First-principles data

* LuInSi₂O₇ (space group C2, monoclinic): MACE-MPA-0 (machine-learned potential) average volume per atom 12.6 Å³/atom
* EuNi₉Si₄ (space group I4/mcm, tetragonal): PBE+U total magnetic moment per atom 0.50 Bohr magnetons per atom
* wurtzite CuI (space group P63mc): revPBE computed lowest direct band-gap energy E_dir 1.235 eV; vs experimental value: CuI (F-43m): band gap = 3.0 eV (approximate)
* La₂Pd₇Ni₂Sb₃ (space group Cmcm, orthorhombic): GGA-PBE average volume per atom 18.8 Å³/atom
* ordered Hg₀.₂Zn₀.₈Te (space group I4̄, tetragonal): PET-OMat-S (machine-learned potential) bulk modulus B 41 GPa
* ZrAg₅ (space group F4̄3m, cubic): EAM (force field) bulk modulus B 107 GPa
* WMoCuAl₅ (space group P4/mmm, tetragonal): SevenNet-l3i5 (machine-learned potential) C11 181.5 GPa, C12 186.9 GPa, C13 129.4 GPa, C33 251.1 GPa, C44 60.40 GPa
* WPt (space group P4/mmm, tetragonal), -4.5% uniaxial strain along [110]: EAM (force field) E_strained − E_unstrained -2.683 meV atom⁻¹, uniaxial tensile stress (negative in compression) 1.641 GPa
* GeSi₅ (space group Pmma, orthorhombic): GW (G₀W₀@PBE) computed band gap 1.03 eV
* B2 TiRu (space group Pm-3m), +1.6% biaxial strain in the (110) plane: GGA-PBEsol electronic density of states near the Fermi level (within about 0.2 eV) 0.269 states/eV per atom, mean Fermi speed 6.467 10⁵ m/s, E_strained − E_unstrained 8.129 meV atom⁻¹, average in-plane stress (tensile positive) 5.644 GPa
* Ti₆BiSb (space group P6̄m2, hexagonal): SevenNet-l3i5 (machine-learned potential) average volume per atom 18.3 Å³/atom
* RbGeBrI₂ (space group Cm, monoclinic), +1.2% uniaxial strain along [001]: PBE+D3(BJ) computed lowest direct band-gap energy E_dir 0.806 eV
* ordered Ga₀.₆Al₀.₄Sb (space group R3m, rhombohedral): BLYP average volume per atom 32.3 Å³/atom
* ordered In₀.₅Ga₀.₅S, two-dimensional crystal: GGA-PBEsol (remark: doubtful) ionization potential (IP) 6.55 eV
* Ga₂Si₂O₇ (space group C2/c, monoclinic): GGA-PBEsol enthalpy of formation -2.44 eV/atom
* hexagonal WSi₂ (space group P6₂22, hexagonal), +2.25% biaxial strain in the (10-10) plane: PET-OMAD-S (machine-learned potential) average volume per atom 13.8 Å³/atom; vs experimental value: unstrained WSi2 (I4/mmm): volume = 13.48 Å³/atom (diffraction)